According to LDA, CoAuSn2 (space group P-3m1, No. 164) has a D(E) averaged from about 0.2 eV below to about 0.2 eV above EF of 0.538 states/eV per atom and a mean Fermi speed of 6.323 10⁵ m/s.
At the rev-vdW-DF2 level, Cu3Sc3SeS5 (space group P31m, No. 157) (on the lattice of Cu3Al3SeS5) shows a computed min. direct gap of 0.414 eV.
At the vdW-DF-cx level, LiSc2BiO6 (space group R3) (at 8 GPa) shows an average volume per atom of 12 A^3/atom.
According to HISS, Hf2ZrC (space group C2/m, No. 12) has an average volume per atom of 19 A^3/atom.
According to GGA-PBEsol, Mg5HgO6 (space group P4/mmm, No. 123) has a single-crystal elastic constant C33 of 180.5 GPa, a single-crystal elastic constant C44 of 70.76 GPa, a Poisson's ratio (Hill) of 0.286, a polycrystalline longitudinal elastic wave velocity vl of 6.574 km/s, a transverse elastic wave velocity in the polycrystal of 3.597 km/s and a Debye temperature ΘD from the average sound velocity of 544.4 K.
According to r²SCAN, MgRh5 (space group P-62m, No. 189) has a (ρλ)_c of 12.73 10⁻¹⁶ Ω m².
According to r²SCAN, WNi4 (space group R-3m) has a degree of spin polarisation around EF of -56.55 % and a largest single-site spin moment (m_max) of 0.796 μB.
According to PET-MAD-S 1.6 (machine-learned potential), Fr4CuBr3 (space group Cmmm, No. 65) has a wavenumber of the lowest-lying optical phonon at the Brillouin zone centre (negative if imaginary) of 16.93 1/cm.
At the r²SCAN level, ScAu4Al (space group F-43m, No. 216) shows a mass per unit volume of 12.63 g/cm³, an average nearest-neighbor distance ⟨dNN⟩ of 2.870 angstrom, a lattice parameter a of 7.676 angstrom and a mean Au-site bond distance (CN = 6) of 2.714 angstrom.
At the r²SCAN level, Ti2Ru4IrAl3 (space group P4mm) shows a heat of formation of -0.9 eV atom⁻¹.
At the HLE17 level, Mg3Cd2HgS6 (space group C2/m) shows an electron band mass of 0.30 m_e.
According to r²SCAN+D3(BJ), RaSnF6 (space group R-3, No. 148) has a wavenumber of the lowest-lying optical phonon at the Brillouin zone centre (negative if imaginary) of 89.60 1/cm, a ⟨ε∞⟩ of 2.342, a long-wavelength refractive index n∞ averaged over polarisation directions of 1.530 and an optical birefringence (extraordinary minus ordinary) of 0.029.
At the HSEsol level, RbBiSeTe (space group R3m, No. 160) shows a computed min. direct gap of 1.919 eV.
Measurements on unstrained Zr2Ni2Sn (P4/mbm) find a volume of 17.05 Å³/atom (diffraction). At the HSE06 level, Zr2Ni2Sn (space group Cmmm, No. 65) (+0.75% biaxial strain in the (010) plane) shows an average volume per atom of 18 A^3/atom.
At the r²SCAN level, AgZn3InSe5 (space group P1, No. 1) shows a B0 of 59 GPa.
According to HSE12s, In4N3Sb (space group Pmm2, No. 25) has a D(E) averaged from about 0.4 eV below to about 0.4 eV above EF of 0.141 states/eV per atom.
At the GGA-PBEsol level, VZr2 (space group P6/mmm, No. 191) shows a B0 of 110 GPa.
According to WC, AlB7P8 (space group P3m1, No. 156) (remark: doubtful: it includes the strain energy of another functional's geometry) has a ΔE_mix vs. P63mc BP and P63mc AlP of 143.9 meV per atom.
According to HISS, Cs2GeCl5Br (space group I4mm, No. 107) (+1.6% uniaxial strain along [110], other dimensions held) has a computed electronic band gap of 3.9 eV.
At the HSE06 level, TiPd2Sb (space group P4/mmm) shows a single-crystal elastic constant C13 of 111.4 GPa, a single-crystal elastic constant C33 of 259.2 GPa, a single-crystal elastic constant C44 of 41.59 GPa, a Poisson's ratio (Hill) of 0.349, a polycrystalline longitudinal elastic wave velocity vl of 4.891 km/s and a transverse elastic wave velocity in the polycrystal of 2.358 km/s.
According to GGA-PBEsol, Y3Ga (space group P4/mmm, No. 123) has an average volume per atom of 27 A^3/atom.
At the HSE06 level, CdYAsSe (space group R3m, No. 160) shows a heat of formation of -1.0 eV atom⁻¹.
At the WC level, B2NP (space group R3m, No. 160) (+1.5% biaxial strain in the (10-10) plane) shows a strain energy of 6.744 meV per atom and an average in-plane stress (tensile positive) of 7.866 GPa.
According to LDA, Pb4SSeTe2 (space group Pm, No. 6) (remark: doubtful) has an electron band mass of 0.28 m_e.